Tl2HgSnTe4 (I-42m): calculated and measured properties

Lattice constant a
- expt.: 8.397 Å (tetragonal)
- calculated, hybrid DFT (HSE06): 8.624 Å
- calculated, DFT (r2SCAN): 8.626 Å

Lattice constant c
- expt.: 7.157 Å (175 K, diffraction)
- calculated, hybrid DFT (HSE06): 7.286 Å
- calculated, DFT (r2SCAN): 7.299 Å

Volume
- expt.: 31.54 Å³/atom (175 K, diffraction)
- calculated, DFT (PBE): 34.5 Å³/atom
- calculated, MACE-MPA-0 (machine-learned potential): 35.06 Å³/atom
- calculated, DFT (r2SCAN): 33.91 Å³/atom
- calculated, r2SCANh: 33.87 Å³/atom
- calculated, hybrid DFT (HSE06): 33.89 Å³/atom
- calculated, DFT (PBEsol): 31.11 Å³/atom
- calculated, r2SCAN0: 33.4 Å³/atom
- calculated, DFT (LDA): 29.64 Å³/atom
- calculated, vdW-DF3-opt1: 31.71 Å³/atom
- calculated, HSEsol: 31.75 Å³/atom
- calculated, PET-OMAD-S (machine-learned potential): 31.09 Å³/atom
- calculated, r2SCAN+rVV10: 32.55 Å³/atom